Calculated properties

At the MACE-MPA-0 (machine-learned potential) level, monoclinic CoPt2NiGe4 (cobalt platinum nickel germanide) (Pm) shows a volume per atom of 15.2 Å³ per atom.
According to DFT-PBE, rhombohedral Ru-Ni compound RuNi (R-3m) (-0.75% biaxial strain in the (0001) plane) has a volume per atom of 12.4 Å³ per atom.
According to DFT-PBEsol, orthorhombic Ru-Ni-Rh-Al compound Ru3NiRh2Al6 (Cmmm) has a volume per atom of 13.0 Å³ per atom.
At the DFT-PBEsol level, rock-salt MgSe (Fm-3m) shows a volume per atom of 20.2 Å³ per atom.
According to rev-vdW-DF2, monoclinic CrMnP2S6 (C2) (+1.5% biaxial strain in the (001) plane) has a volume per atom of 19.3 Å³ per atom.
At the MACE-MPA-0 (machine-learned potential) level, monoclinic YSc3In2N6 (yttrium scandium indium nitride) (Cm) (-1.5% uniaxial strain along [100]) shows a volume per atom of 12.4 Å³ per atom.
Measurements on Ge (Fd-3m) find a volume of 22.63 Å³/atom (diffraction). At the DFT-r2SCAN level, Ge (I4/mmm) (started as Immm) shows a volume per atom of 18.9 Å³ per atom.
According to DFT-PBEsol, orthorhombic GaAlAsBi (I2_12_12_1) (-2% biaxial strain in the (001) plane) has a volume per atom of 26.4 Å³ per atom.
At the PET-OMat-S+D3(BJ) (machine-learned potential) level, hexagonal InGaSe2 (indium gallium selenide) (P6_3mc) (-0.5% biaxial strain in the (0001) plane) shows a volume per atom of 26.8 Å³ per atom.
At the DFT-PBEsol level, monoclinic Mg3CdO4 (magnesium cadmium oxide) (Cm) shows a volume per atom of 12.2 Å³ per atom.
According to PET-OMAD-S (machine-learned potential), orthorhombic WTiO4 (tungsten titanium oxide) (Cmmm) has a volume per atom of 10.7 Å³ per atom.
At the SevenNet-l3i5 (machine-learned potential) level, hexagonal Sc3TiO6 (scandium titanium oxide) (P-62m) shows a volume per atom of 14.3 Å³ per atom.
At the PET-MAD-S 1.6 (machine-learned potential) level, rhombohedral Nb4TiCN4 (R3m) (at 7.5 GPa) shows a volume per atom of 10.4 Å³ per atom.
According to PET-OMat-S (machine-learned potential), rhombohedral Co3NiSi4 (cobalt nickel silicide) (R3) (-3% biaxial strain in the (0001) plane) has a volume per atom of 10.6 Å³ per atom.
According to DFT-r2SCAN, orthorhombic LiTi3O4 (lithium titanium oxide) (Cmmm) (at 10 GPa) has a volume per atom of 8.7 Å³ per atom.
Experimentally, unstrained LaB6 (Pm-3m) has a volume of 10.26 Å³/atom (diffraction). At the DFT-r2SCAN level, cubic LaB6 (lanthanum boride) (Pm-3m) (-1.5% uniaxial strain along [001]) shows a volume per atom of 10.1 Å³ per atom.
At the rVV10 level, rhombohedral MnSbS3 (R-3) (-2.4% biaxial strain in the (0001) plane) shows a volume per atom of 20.6 Å³ per atom.
According to DFT-PBE, monoclinic WOsP4 (tungsten osmium phosphide) (Cm) has a volume per atom of 14.8 Å³ per atom.
According to PBE+D3(BJ), hexagonal PtSTe (P-6m2) has a volume per atom of 20.5 Å³ per atom.
In the lab, unstrained CdS (F-43m) shows a volume of 24.81 Å³/atom (diffraction). According to PET-OMat-S (machine-learned potential), hexagonal CdS (cadmium sulfide) (P6_3/mmc) (+3% biaxial strain in the (11-20) plane) has a volume per atom of 21.8 Å³ per atom.
At the DFT-PBEsol level, hexagonal AgMnO2 (silver manganese oxide) (P6_3/mmc) (remark: not the ground state; doubtful: the run may have ended in a false, metastable or unconverged electronic or spin state) shows a volume per atom of 12.0 Å³ per atom.
According to rigid-ion Morse (force field), cubic Sr2TiSnO6 (strontium titanium tin oxide) (Fm-3m) (at 6 GPa) has a volume per atom of 12.3 Å³ per atom.
At the DFT-r2SCAN level, KNa2Cl3 (Immm) shows a volume per atom of 25.2 Å³ per atom.
When CaSO4 (Cmcm) is measured, the volume is 12.73 Å³/atom (diffraction). According to MACE-MPA-0 (machine-learned potential), cubic CaSO4 (F-43m) has a volume per atom of 25.7 Å³ per atom.